DFT results

DFT-r2SCAN predicts that Ge$_2$LaPdRu in I$\bar{4}$m2, no. 119 has a quadrupole coupling size (Ru) of 59.6 MHz, a highest NQR line (Ru) of 17.9 MHz, a field gradient Vzz (Pd) of 0.05 ×10²¹ V/m², a field gradient's asymmetry (Pd) of 0.00, a quadrupole coupling size (Pd) of 0.727 MHz and a highest NQR line (Pd) of 0.218 MHz.
DFT-r2SCAN gives tin-119 Mössbauer spectra of CSnZr$_3$ in Cmcm, no. 63 an isomer shift against CaSnO3 or SnO2 (Sn) of 1.76 mm/s, a quadrupole splitting (Sn) of -1.45 mm/s, a field gradient Vzz (Sn) of 16.7 ×10²¹ V/m² and a field gradient's asymmetry (Sn) of 0.52.
DFT-r2SCAN predicts that MgZn$_4$ in Cmcm, no. 63 has an absorption of a small sphere in water (400 to 700 nm) of 5.1 μm²/μm³ and an absorption of a small sphere in water (700 to 1350 nm) of 1.6 μm²/μm³.
DFT-r2SCAN predicts that Au$_2$Cd$_2$CuInY$_3$ in Amm2, no. 38 has an energy of formation of -0.68 eV per atom.
DFT-r2SCAN gives Mn$_4$MoTa in F$\bar{4}$3m, no. 216 an energy of formation of 0.04 eV per atom.
DFT-r2SCAN gives Ir$_6$MgTa$_5$ in Immm, no. 71 a colour CIELAB (L*) of 80, a colour CIELAB (a*) of 1, a colour CIELAB (b*) of 2 and a colour CIELAB (C*) of 2.
DFT-r2SCAN gives NNbPtTi$_2$ in P4/mmm, no. 123 a density of 9.39 g/cm³.
DFT-r2SCAN gives CoGaRuTi in F$\bar{4}$3m, no. 216 an interband ε2 (0.5 eV) of 16, an interband ε2 (0.75 eV) of 15, an interband ε2 (1 eV) of 27, an interband ε2 (1.25 eV) of 30, an interband ε2 (1.5 eV) of 30 and an interband ε2 (2 eV) of 24.
DFT-r2SCAN gives Mg4As3 in I-43d a mean Bader charge (Mg) of 1.62 e and a mean Bader charge (As) of -2.17 e.
r²SCAN+rVV10 predicts that As$_2$CsCu$_3$K$_2$ in R$\bar{3}$m, no. 166 has an electron density of states mass of 0.35 m_e, an effective density of conduction states at 300 K of 5.2e+18 per cm³, a distance to the next conduction band of 0.62 eV, a hole mass of 0.95 m_e, a hole density of states mass of 1.8 m_e and an effective density of valence states at 300 K of 6.3e+19 per cm³.
DFT-r2SCAN predicts that Ga$_2$InLa$_2$ in C2/m, no. 12 has a volume of 26.5 Å³ per atom.
DFT-r2SCAN predicts that Ru$_5$Si$_2$VY$_2$ in P4/mbm, no. 127 has a mean Bader charge (Y) of 1.65 e, a mean Bader charge (V) of 1.09 e, a mean Bader charge (Ru) of -1.05 e and a mean Bader charge (Si) of 0.43 e.
DFT-r2SCAN gives Ce$_2$In$_8$Ir in P4/mmm, no. 123 an interband ε2 (3 eV) of 12 and an interband ε2 (5 eV) of 8.3.
r²SCAN+rVV10 predicts that Tl4CeSe4 in C2/m has an electrons per atom (filled shells, Se 4p) of 4.4 and a band centre from the valence band top (filled shells, Se 4p) of -1.84 eV.
r²SCAN+rVV10 gives CrTe$_2$ in P6$_3$mc, no. 186 a magnetisation of 0.38 T and a spin polarisation at Fermi level of 30 %. As measured, CrTe2 (P-3m1) has a saturation moment per atom of 0.5667 μB.
DFT-r2SCAN predicts that Rh$_2$Si$_3$Y$_3$ in Cmcm, no. 63 has a permittivity at 633 nm (ε1) of 4.3 and a permittivity at 633 nm (ε2) of 15.